Computed values

With r2SCAN+D3(BJ), we obtain for Al<sub>2</sub>Ge<sub>2</sub>O<sub>7</sub> (space group C2/m) a computed lowest direct band-gap energy E<sub>dir</sub> of 4.682 eV. Calculations on CdBa<sub>2</sub>F<sub>6</sub> (space group P-3m1) (using the Ba<sub>2</sub>MgF<sub>6</sub> cell parameters) with WC yield a computed lowest direct band-gap energy E<sub>dir</sub> of 5.356 eV. With HSE06, we obtain for Fr2HfF6 (space group P-3m1) a computed lowest direct band-gap energy E<sub>dir</sub> of 8.970 eV and a hole effective mass (harmonic mean over directions) of 3.789 m0. Experimentally, unstrained CdF2 (Fm-3m) has a smallest direct gap of 8.7 eV. Calculations on fluorite CdF2 (space group Fm-3m) (-0.75% uniaxial strain along [111]) with rev-vdW-DF2 yield a computed lowest direct band-gap energy E<sub>dir</sub> of 3.333 eV. With N12-SX, we obtain for NbAlMg<sub>2</sub>O<sub>6</sub> (space group Fm-3m) a computed lowest direct band-gap energy E<sub>dir</sub> of 3.435 eV. With HSE06, we obtain for In3Al2P3Sb2 (space group R3m) (+0.75% shear strain between [11-20] and [0001]) a computed lowest direct band-gap energy E<sub>dir</sub> of 0.234 eV, a strain energy per atom of 0.140 meV atom⁻¹ and a τ of 0.224 GPa. Calculations on InTl<sub>2</sub>ScCl<sub>6</sub> (space group R3) (-1.5% [1-100] uniaxial strain) with LC-ωPBE yield a computed lowest direct band-gap energy E<sub>dir</sub> of 8.524 eV. Calculations on InHgPTe (space group R3m) (under biaxial strain of +3% in the (10-10) plane, other dimensions fixed) with HSE06 (remark: doubtful: the gap is so narrow that the bands may be crossed or inverted) yield a computed lowest direct band-gap energy E<sub>dir</sub> of 0.135 eV. With HISS+SOC, we obtain for InKS (space group P2<sub>1</sub>/m) (+2% biaxial strain parallel to (001)) a computed lowest direct band-gap energy E<sub>dir</sub> of 2.054 eV. Calculations on PtK<sub>2</sub>Se<sub>2</sub> (space group Immm) (strained +2.25% in shear between [100] and [010]) with DD-PBE0 yield a computed lowest direct band-gap energy E<sub>dir</sub> of 2.817 eV. With r²SCAN, we obtain for Al<sub>3</sub>GaP<sub>2</sub>As<sub>2</sub> (space group Pmm2) (under 6 GPa) a computed lowest direct band-gap energy E<sub>dir</sub> of 1.663 eV. Calculations on AlSiCN (space group P3m1) (+1.5% biaxial strain in the (11-20) plane) with HSE12s yield a computed lowest direct band-gap energy E<sub>dir</sub> of 5.119 eV. With CAM-B3LYP, we obtain for KNa2TlBrCl3 (space group Pm) (-3% biaxial strain in the (001) plane) a computed lowest direct band-gap energy E<sub>dir</sub> of 7.350 eV, a strain energy per atom of 5.266 meV atom⁻¹ and a direction-averaged in-plane stress σ<sub>ip</sub> (positive for tension) of -1.016 GPa. Calculations on ZnSc<sub>6</sub>GeN<sub>8</sub> (space group P-42m) with PBEsol yield a computed lowest direct band-gap energy E<sub>dir</sub> of 1.817 eV. With HSE06, we obtain for Al<sub>2</sub>GaBP<sub>4</sub> (space group Pmm2) (under 1.5 GPa) a computed lowest direct band-gap energy E<sub>dir</sub> of 1.638 eV. Calculations on GaScN<sub>2</sub> (space group P2/m) (under biaxial strain of +2.4% in the (100) plane, other dimensions fixed) with HSE06 yield a computed lowest direct band-gap energy E<sub>dir</sub> of 2.383 eV, a strain energy per atom of 19.85 meV atom⁻¹ and a direction-averaged in-plane stress σ<sub>ip</sub> (positive for tension) of 12.09 GPa. As measured, unstrained TiO2 (brookite, Pbca) has a band gap of 3.2 eV. With r2SCAN0, we obtain for brookite TiO2 (space group Pbca) (+6.75% shear strain between [100] and [001]) a computed lowest direct band-gap energy E<sub>dir</sub> of 4.978 eV, a strain energy per atom of 17.98 meV atom⁻¹ and a τ of 8.085 GPa. With r²SCAN, we obtain for In<sub>2</sub>AgNaS<sub>4</sub> (space group I-4) (using the NaAgGa<sub>2</sub>S<sub>4</sub> cell parameters) a computed lowest direct band-gap energy E<sub>dir</sub> of 1.836 eV. Calculations on rhombohedral AlBiO<sub>3</sub> (strained +4.5% in shear between [1-100] and [11-20]) with LDA yield a computed lowest direct band-gap energy E<sub>dir</sub> of 2.469 eV. Calculations on 1T-PtS2 (space group P-3m1) with HSE06+D3(BJ) (remark: doubtful: it relaxed to a cell whose proportions differ from the given one's by over 8%) yield a computed lowest direct band-gap energy E<sub>dir</sub> of 1.412 eV. With PBE0, we obtain for Hg<sub>2</sub>LiBSe<sub>4</sub> (space group I-4) (-3% biaxial strain parallel to (001)) a computed lowest direct band-gap energy E<sub>dir</sub> of 2.433 eV, a strain energy per atom of 10.42 meV atom⁻¹ and a direction-averaged in-plane stress σ<sub>ip</sub> (positive for tension) of -2.530 GPa. Calculations on BaRbP (space group F-43m) with r2SCAN+rVV10 yield a computed lowest direct band-gap energy E<sub>dir</sub> of 1.361 eV. With TPSS, we obtain for BiLuO<sub>3</sub> (space group R-3) a computed lowest direct band-gap energy E<sub>dir</sub> of 2.676 eV. Calculations on PdScP (space group F-43m) (using the ScPdAs cell parameters) with LDA (VWN) yield a computed lowest direct band-gap energy E<sub>dir</sub> of 0.625 eV. Calculations on AlNbO4 (space group F-43m) (at 2 GPa) with DD-r2SCANH yield a computed lowest direct band-gap energy E<sub>dir</sub> of 9.291 eV. Calculations on Ga<sub>2</sub>BP<sub>3</sub> (space group P3m1) (-2.4% [0001] uniaxial strain) with GW (G0W0 from HSE06) yield a computed lowest direct band-gap energy E<sub>dir</sub> of 1.893 eV. Calculations on Al<sub>2</sub>SiTe (space group I-42d) (strained +2.25% in shear between [001] and [100]) with PBE0 yield a computed lowest direct band-gap energy E<sub>dir</sub> of 2.194 eV, a strain energy per atom of 1.722 meV atom⁻¹ and a τ of 0.932 GPa. Experiment gives unstrained CdO (Fm-3m) a smallest direct gap of 2.28 eV. Calculations on CdO (space group R3m) (+1% [0001] uniaxial strain) with HSE06 yield a computed lowest direct band-gap energy E<sub>dir</sub> of 1.059 eV, a strain energy per atom of 0.379 meV atom⁻¹ and a σ (uniaxial, tension positive) of 0.760 GPa. With DD-r2SCANH, we obtain for Sr<sub>3</sub>BaCl<sub>4</sub>Br<sub>4</sub> (space group I4mm) a computed lowest direct band-gap energy E<sub>dir</sub> of 7.052 eV. In experiments on InAgTe2 (I-42d), the smallest direct gap is 1.12 eV (300 K, absorption). Calculations on InAgTe<sub>2</sub> (space group P-4m2) with ωB97X (remark: doubtful: the run may have ended in a false, metastable or unconverged electronic or spin state) yield a computed lowest direct band-gap energy E<sub>dir</sub> of 4.331 eV. With mBEEF, we obtain for Al<sub>2</sub>InScO<sub>6</sub> (space group P-3m1) a computed lowest direct band-gap energy E<sub>dir</sub> of 3.891 eV. Calculations on PtSnS<sub>2</sub>Se<sub>2</sub> (space group C2/m) (+0.8% [001] uniaxial strain) with MGGAC yield a computed lowest direct band-gap energy E<sub>dir</sub> of 1.538 eV.